Computed values

Task: estimate the HSE12s+SOC result for CaLaCd₂ (space group No. 225) (lattice fixed to that of CaLaRh₂).
Answer: calculated energy band gap 0.00 eV

Task: estimate the optB88-vdW result for SnWS₄ (space group No. 160).
Answer: calculated energy band gap 0.00 eV

Q: What does PBE0 give for MgWS₄ (space group No. 13) ((100) plane strained biaxially by -4.5%, remaining dimensions unchanged)?
A: The calculated energy band gap is 1.13 eV.

Task: estimate the HISS result for AlB2 (space group P6/mmm) (-0.5% uniaxial strain along [0001]).
Answer: calculated energy band gap 0.00 eV

Q: What does DFT (LDA) give for CsRbHOCl (space group P1) (+0.75% biaxial strain in the (001) plane)?
A: The calculated energy band gap is 2.89 eV.

Q: What does GW (G0W0@r2SCAN) give for BeZn₃Se₃Te (space group No. 160)?
A: The calculated energy band gap is 2.10 eV.

Task: estimate the rev-vdW-DF2 result for Mg₃Au₄Sn (space group No. 229).
Answer: calculated energy band gap 0.00 eV

Task: estimate the HISS result for CaMgAu₂ (space group No. 123) (+2.4% [100]/[001] shear strain).
Answer: calculated energy band gap 0.00 eV

Q: What does HISS give for Ca₄PBiBr₂ (space group No. 10)?
A: The calculated energy band gap is 1.43 eV.

Task: estimate the r2SCANh result for K₂HSCl (space group No. 11) (lattice fixed to that of K₂HSBr).
Answer: calculated energy band gap 4.57 eV

Q: What does DFT-PBEsol give for Ni₄TiGe₃ (space group No. 229)?
A: The calculated energy band gap is 0.00 eV.

Q: What does DD-RSH-CAM give for wurtzite zinc telluride (+1.5% uniaxial strain parallel to [0001])?
A: The calculated energy band gap is 2.36 eV.
In the lab, ZnTe (P63mc) shows a band gap of 2.3 eV (nanostructure, micro-photoluminescence of single nanowires at room temperature).

Q: What does DFT-PBEsol give for Cs2Sr2BiAs (space group P4mm)?
A: The calculated energy band gap is 0.90 eV.

Q: What does DFT-r2SCAN give for Sr₂Sc₃InO₈ (space group No. 8)?
A: The calculated energy band gap is 3.58 eV.

Task: estimate the DFT-HSE06 result for magnesium metagermanate ilmenite (-2% uniaxial strain parallel to [0001]).
Answer: calculated energy band gap 5.97 eV
When unstrained MgGeO3 (Pbca) is measured, the optical gap is 5.68 eV (polycrystal, 295 K, diffuse reflectance).

Q: What does GW (G0W0@PBE) give for Ga₅B₃As₈ (space group No. 160)?
A: The calculated energy band gap is 0.86 eV.

Q: What does DFT (LDA) give for orthorhombic barium metasilicate?
A: The calculated energy band gap is 4.54 eV.

Task: estimate the r2SCAN+rVV10 result for Pd₃In (space group No. 221).
Answer: calculated energy band gap 0.00 eV

Task: estimate the DFT-HSE06 result for HfPdAuGa (space group No. 216).
Answer: calculated energy band gap 0.00 eV

Task: estimate the AM05 result for TiIrP (space group No. 216).
Answer: calculated energy band gap 0.85 eV

Task: estimate the HSE12s result for VTi₂SiC₄ (space group No. 156).
Answer: calculated energy band gap 0.00 eV

Q: What does HSEsol give for InGaAl2P4 (space group Amm2) (+1% biaxial strain in the (001) plane)?
A: The calculated energy band gap is 2.09 eV.

Q: What does CAM-B3LYP give for Pb₄S₂SeTe (space group No. 12)?
A: The calculated energy band gap is 3.28 eV.

Task: estimate the MGGAC result for CsKPdH2 (space group I4mm).
Answer: calculated energy band gap 1.30 eV